Simulation summary

sodium arsenide (Na3As) (Fm-3m) | r²SCAN | volume 22.1 Å³/atom; vs experimental value: Na3As (P63/mmc): volume = 25.17 Å³/atom (diffraction)